## PtSnO₄ (platinum tin oxide) in Pmn2₁, No. 31, temperature: 300
r2SCAN results
isotopically pure average lattice thermal conductivity at 300 K (r2SCAN, BTE): 32.15 W m-1 K-1
τ_4ph⁻¹/τ_tot⁻¹ for heat-carrying modes (r2SCAN-BTE, T = 300 K): 5.0 %
MFP below which phonons contribute 50% of κ_lat at 300 K (r²SCAN, BTE): 84.8 nm

## LaSnTe in P4/nmm
r2SCAN+rVV10 results
bulk modulus K: 53 GPa

## HfP₂O₇ in P2₁2₁2₁, No. 19
r2SCAN results
density ρ: 3.96 g/cm³
energy relative to competing phases: 17 meV atom⁻¹
cohesive energy: 6.17 eV atom⁻¹
measured: HfP2O7 (Pa-3): density 4.278 g/cm³ (X-ray)

## BaHfS3 in Pnma
r2SCAN+rVV10 results
average volume per atom: 24.4 A^3/atom

## PbAg₃Ge₂Si₂P₆ in Fmm2, No. 42
HSE06 results
calculated band-gap energy: 0.84 eV

## Mn₃Te (manganese telluride) in Pmmn, No. 59
r2SCAN results
bulk modulus K: 23 GPa

## Si7Se12S2 in I-4
r2SCAN results
net magnetization: 0.00 μB per atom

## K₂Ge₂TaNbO₁₀ in Pc, No. 7
G0W0 from r2SCAN results
minimum over k of Ec(k) − Ev(k) in r2SCAN-based G0W0: 5.94 eV
smallest vertical gap minus band gap by single-shot GW on r2SCAN orbitals: 0.00 eV

## Li9Al10O19 in R3, element: O
r2SCAN, with a core hole results
mean O 1s BE (with core hole): 533.43 eV
range of O 1s core-level binding energies across sites: 0.83 eV

## Al₆Ga₉Tl₂Sr₆Ge₃₁ in R32, No. 155
r2SCAN results
ΔHf: -0.21 eV atom⁻¹

## In2GaSiS3 in P-3m1
HSE06+D3 results
average volume per atom: 23.2 A^3/atom

## Y₂Ni₂O₇ (yttrium nickel oxide) in Fd3̄m, No. 227, (331) surface, spin-restricted
r2SCAN+U results
remark: may be polar
surface formation energy: 1.54 J m-2

## NiAs-type NiS, temperature: 300
Boltzmann equation in the hybrid HSE06 results
average fractional linewidth Γ/ω at T = 300 K from the HSE06 phonon BTE: 2.31 %
proportion of lattice thermal conductivity due to interband phonon tunnelling at 300 K (Boltzmann transport, HSE06): 1.91 %

## AgBiSe₂ (silver bismuth selenide) in Fd3̄m, No. 227
r2SCAN+rVV10 results
bulk modulus K: 66 GPa

## SrCu10O6 in P21/c
r2SCAN+U results
bulk modulus K: 91 GPa

## Re2IrB6 in Cmcm
r2SCAN results
ΔHf: -0.36 eV atom⁻¹

## RuB₂ (ruthenium boride) in R3̄m, No. 166, spin-orbit: if heavy
linear response in r2SCAN results
electron-phonon coupling constant: 1.02
measured: RuB2 (Pmmn): electron–phonon coupling constant 0.37 (polycrystal, by McMillan's formula, McMillan formula)

## LuScTe2 in P-3m1
r2SCAN+rVV10 results
net magnetization: 0.00 μB per atom

## MnFe₃Ni₄ intermetallic in I4/mmm, No. 139
r2SCAN results
ΔHf: -0.10 eV atom⁻¹

## Ba3PdO4 in I4/mmm
r2SCAN+rVV10 results
average volume per atom: 17.8 A^3/atom

## Zn2GaAl3 in Cmcm
optB86b-vdW results
average volume per atom: 16.2 A^3/atom

## YHfN₂ (yttrium hafnium nitride) in Fd3̄m, No. 227, (100) surface
r2SCAN results
surface formation energy: 1.43 J m-2

## TmGeO in P-3m1, (0001) surface
r2SCAN results
remark: may be polar
surface formation energy: 1.59 J m-2

## CsZnInTe₃ (cesium zinc indium telluride) in C2/c, No. 15, (001) surface
r2SCAN results
valence band maximum below the vacuum level: 4.62 eV